First-principles data

compound, symmetry, case, functional, remark, result, experiment
clausthalite (PbSe), -, -, PBE, -, volume 29.9 Å³/atom, "volume = 28.45 Å³/atom (120 K, diffraction)"
β-WP2, -, -1.2% isotropic strain within the (001) plane, PBE, -, "density of states within about 0.2 eV of the Fermi level 0.174 states/eV per atom; energy relative to the unstrained cell 5.488 meV/atom; mean in-plane stress, positive in tension -4.927 GPa", -
MnCoSb6, C2/m, -, LDA, -, density of states within about 0.4 eV of the Fermi level 0.496 states/eV per atom; spin polarisation near the Fermi level -68.60 %; largest spin moment on one atom 2.013 μB, -
C15 ZrV2, Fd-3m, +1.2% isotropic strain within the (001) plane, r2SCAN, -, "density of states within about 0.2 eV of the Fermi level 2.075 states/eV per atom; energy relative to the unstrained cell 0.576 meV/atom; mean in-plane stress, positive in tension 0.323 GPa", -
HfZrN2O, Cm, +4.5% isotropic strain within the (010) plane, mBJ, -, mean electron mass 2.55 m_e, -
alpha-HgS, -, -3% isotropic strain within the (0001) plane, PET-OMat-S+D3(BJ) (machine-learned potential), -, lowest optical phonon at the zone centre (negative if imaginary) 36.80 cm⁻¹, -
LiOsO3, R-3c, -0.75% biaxial strain in the (0001) plane, PBE, -, lattice constant a 5.109 Å; lattice constant c 13.34 Å; density 8.104 g/cm³; mean distance to the nearest neighbour 1.911 Å; shortest distance from O to its first shell of neighbours 1.899 Å; longest distance from O to its first shell of neighbours 1.959 Å, "unstrained LiOsO3 (centrosymmetric R-3c): a = 5.07, c = 13.224 Å (300 K, neutron diffraction)"
AuYO2, P4mm, -, MACE-MPA-0 (machine-learned potential), doubtful: it includes the strain energy of another functional's geometry, energy of formation -1.63 eV/atom, -